Simulation summary

When LuCaNaF₆ [P3] is calculated with PBE0, the computed Eg^dir is 10.45 eV, the crystal density is 5.39 g cm⁻³ and the formation energy with respect to competing phases is 0 meV per atom. We ran HSE06 on alpha-Zn₂BaAs₂ and found that its computed Eg^dir is 0.78 eV. We ran HSE06 on lutetium oxyselenide [I4/mmm] and found that its computed Eg^dir is 3.26 eV. We ran HSE06 on VCsTe₂ [C2/c] and found that its computed Eg^dir is 0.82 eV. We ran HSE06 on Ca₄P₂Te [R-3m] and found that its computed Eg^dir is 2.82 eV. We ran r²SCAN+rVV10 on AsTeI [C2/m] and found that its computed Eg^dir is 1.06 eV. We ran HSE06 on RbY2SbS5 [P21/c] and found that its computed Eg^dir is 2.70 eV. We ran HSE06 on AuLuSrTe₃ [Cmcm] and found that its computed Eg^dir is 1.50 eV. When PtFr₂Te₂ [Immm] is calculated with HSE06, the computed Eg^dir is 2.27 eV. We ran HSE06 on ordered Cs₀.₇₅Li₀.₂₅F [I-43m] and found that its computed Eg^dir is 7.77 eV. When caesium calcium chloride [Cmcm] is calculated with HSE06, the computed Eg^dir is 6.66 eV. We ran HSE06 on Cu₂SiS₃ [Cmc2₁] and found that its computed Eg^dir is 2.73 eV, its crystal density is 3.89 g cm⁻³ and its formation energy with respect to competing phases is -32 meV per atom. Experiment gives it a density of 3.81 g/cm³ (high-temperature form). Experiment gives Cu2SiS3 (Cc) a band gap of 2.56 eV (powder). We ran HSE06 on GePH [P2₁3] and found that its computed Eg^dir is 3.16 eV. We ran HSE06 on KRbS [Pnma] and found that its computed Eg^dir is 3.29 eV. We ran PBE+U on CrFe₄LiO₈ [C2/m] and found that its computed Eg^dir is 1.77 eV. When RbTa(PO4)2 [C2/m] is calculated with HSE06, the computed Eg^dir is 5.20 eV. When AgTlS [Pnma] is calculated with HSE06, the computed Eg^dir is 1.07 eV. We ran HSE06 on dipotassium hexafluoronickelate [Fm-3m] and found that its computed Eg^dir is 4.60 eV. When Ca2SiSe4 [Fd-3m] is calculated with HSE06, the computed Eg^dir is 0.91 eV. We ran r2SCAN on InKI₄ [I-42m] and found that its computed Eg^dir is 2.85 eV. When Pb₁₀Si₆O₂₁Cl₂ [P6₃/m] is calculated with HSE06, the computed Eg^dir is 3.89 eV. When Tl2BI6 [I-42m] is calculated with HSE06, the computed Eg^dir is 2.28 eV. When scheelite yttrium orthoniobate is calculated with r2SCAN, the computed Eg^dir is 4.52 eV. As measured, YNbO4 (C2/c) has an optical gap of 4.4 eV (at an unstated temperature, from Tauc plots of transmittance, on a single crystal). When VFe₃O₆ [P-1] is calculated with r²SCAN+U, the computed Eg^dir is 1.30 eV. When TiBaN₂ [I-42d] is calculated with HSEsol, the computed Eg^dir is 2.74 eV, the crystal density is 5.38 g cm⁻³ and the formation energy with respect to competing phases is 76 meV per atom. When K3NaO2 [P-4m2] is calculated with HSE06, the computed Eg^dir is 3.14 eV. We ran r2SCAN on β-cristobalite AlPO4 [F-43m] and found that its computed Eg^dir is 6.04 eV. We ran HSE06 on sodium sulfhydrate [P2₁3] and found that its computed Eg^dir is 4.54 eV. When ReNaSiN₄ [I-4] is calculated with PBE, the computed Eg^dir is 2.32 eV. We ran r²SCAN0 on AlBO3 [Pbcn] and found that its computed Eg^dir is 9.46 eV, its crystal density is 3.61 g cm⁻³ and its formation energy with respect to competing phases is 54 meV per atom. When sodium orthothioborate [C2/c] is calculated with PBE, the computed Eg^dir is 2.73 eV. We ran HSEsol on Cs2Sb3 [Fmmm] and found that its computed Eg^dir is 0.67 eV, its crystal density is 4.42 g cm⁻³ and its formation energy with respect to competing phases is 29 meV per atom.